{"formula": "orthorhombic PtCuAl2", "sg": "Cmme, orthorhombic", "xc": "DFT-PBEsol", "electronic density of states near the Fermi level (within about 0.2 eV) [states/eV per atom]": 0.207, "G_VRH [GPa]": 74.93, "VRH Young's modulus [GPa]": 195.6, "Poisson's ratio from the Hill-averaged bulk and shear moduli": 0.305, "vL (polycrystal) [km s⁻¹]": 5.307, "speed of sound (shear waves, polycrystal) [km s⁻¹]": 2.810}
{"formula": "tetragonal Hf2Pd", "sg": "I4/mmm, tetragonal", "xc": "r2SCAN-L", "V/N [A^3/atom]": 19.4, "experiment": "volume = 19.48 Å³/atom (diffraction)"}
{"formula": "cubic ordered BaZr0.5Ti0.5O3", "sg": "Fm-3m, cubic", "case": "+0.75% [111] uniaxial strain", "xc": "rigid-ion Morse (force field)", "V/N [A^3/atom]": 13.8}
{"formula": "tetragonal Ta2CrIr", "sg": "P4/mmm, tetragonal", "xc": "SevenNet-0 (machine-learned potential)", "G_VRH [GPa]": 40.70, "VRH Young's modulus [GPa]": 115.6, "elastic stiffness constant C11 [GPa]": 284.3, "elastic stiffness constant C12 [GPa]": 228.0, "elastic stiffness constant C13 [GPa]": 213.7, "elastic stiffness constant C33 [GPa]": 276.2}